First-principles data

Q: What does PBEsol+DMFT at 600 K with a fixed double counting, paramagnetic give for LiCu3TiS4 (space group P-43m) (on the r2SCAN structure)?
A: The calculated band gap is 1.5 eV.
Experiment gives LiCu3TiS4 (P-43m) a band gap of 2.23 eV (powder, diffuse reflectance).